Computed values

We ran r²SCAN+SOC on Y4C2Te (R-3m) and found that its calculated bandgap is 0.00 eV.

We ran HISS on orthorhombic AgGaS2(010) surface (11.9 Å thin film) and found that its calculated bandgap is 3.22 eV. In experiments on AgGaS2 (Pna21), the band gap is 2.7 eV (nanostructure, 295 K, optical absorption).

When CaAuSb(10-10) surface (P63mc) (8.1 Å thin film) is calculated with HSE06, the calculated bandgap is 0.88 eV.

When the (100) surface of ZrTa2C (Cmmm) (9.6 Å film) is calculated with r²SCAN+rVV10, the calculated bandgap is 0.00 eV.

When Hf5Ru4Ni(110) surface (P4/mmm) (4.5 Å thin film) is calculated with r²SCAN, the calculated bandgap is 0.00 eV.

When HfTaRu2 (Fm-3m) is calculated with PBEsol, the calculated bandgap is 0.00 eV.

When In2Al2BAs4P (Cm) is calculated with r²SCAN, the calculated bandgap is 0.48 eV.

We ran HSE06 on ZrAgAl(110) surface (I4mm) (10.7 Å thin film) and found that its calculated bandgap is 0.00 eV.

When a (10-10) thin film of Nb2Co3Sn (thickness: approx. 9 Å, indexing: ordered cell, substitution: Rh for outermost Co) is calculated with HSE06, the calculated bandgap is 0.00 eV.

When MgCd3SeTe3(11-20) surface (P3m1) (11.3 Å thin film) is calculated with PBEsol, the calculated bandgap is 1.52 eV.

We ran mBEEF on Ti3Fe2Ga(110) surface (P4/mmm) (8.2 Å thin film) and found that its calculated bandgap is 0.00 eV.

When MgVGe(100) surface (P4/nmm) (9.5 Å thin film) is calculated with r²SCAN, the calculated bandgap is 0.00 eV.

When Sc5Pd4Zn(110) surface (P4/mmm) (4.6 Å thin film) is calculated with PBEsol, the calculated bandgap is 0.00 eV.

We ran HISS on SnGeSeTe(010) surface (Cc) (8.4 Å thin film) and found that its calculated bandgap is 1.08 eV.

When Rh2Pt3(110) surface (I4/mmm) (3.9 Å thin film) is calculated with r²SCAN+SOC, the calculated bandgap is 0.00 eV.

We ran r²SCAN on Ir2NiO6(001) surface (P42/mnm) (13.9 Å thin film) and found that its calculated bandgap is 0.00 eV.

We ran HSEsol on CrSeI (Pmmn) and found that its calculated bandgap is 0.87 eV.

We ran HISS on a (100) film of YMnSiN (about 7 Å thick (on the ordered crystal's own axes), with Co for the outermost Mn) and found that its calculated bandgap is 0.00 eV.

We ran LDA on LaCuIrGe2 (I-4m2) and found that its calculated bandgap is 0.00 eV.

When the (001) surface of Au5Zn2Al2 (C2/m) (15.5 Å film) is calculated with HSE06, the calculated bandgap is 0.00 eV.

When Zr2Sn(001) surface (Pnma) (18.2 Å thin film) is calculated with r²SCAN, the calculated bandgap is 0.00 eV.

When LuAlSi(100) surface (Cmcm) (7.9 Å thin film) is calculated with HISS+SOC, the calculated bandgap is 0.00 eV.

When BaCaSi (Pnma) is calculated with HSE06, the calculated bandgap is 0.70 eV.

We ran r²SCAN on Cs2CdGeTe4(100) surface (I-42m) (13.5 Å thin film) and found that its calculated bandgap is 1.35 eV.

We ran r²SCAN+SOC on Sr4Au2N(100) surface (I4/mmm) (7.6 Å thin film) and found that its calculated bandgap is 0.00 eV.

We ran r²SCAN+rVV10 on ScNiCu(100) surface (Cmcm) (5.9 Å thin film) and found that its calculated bandgap is 0.00 eV.

We ran HSE06 on LaBi3(100) surface (I4/mmm) (7.1 Å thin film) and found that its calculated bandgap is 0.00 eV.

We ran HSE06 on the (11-20) surface of LaOH (R-3m) (8.0 Å film) and found that its calculated bandgap is 3.69 eV.

When Au2SnBi(11-20) surface (P-6m2) (6.7 Å thin film) is calculated with HSE06, the calculated bandgap is 0.00 eV.

When a (001) thin film of Ti5O2 (roughly 8 angstroms thick) is calculated with HISS, the calculated bandgap is 0.00 eV.

We ran PBEsol on the (110) surface of ScFeIrRh (F-43m) (8.7 Å film) and found that its calculated bandgap is 0.00 eV.

When SnF3(001) surface (Fm-3m) (8.7 Å thin film) is calculated with HSEsol, the calculated bandgap is 5.04 eV.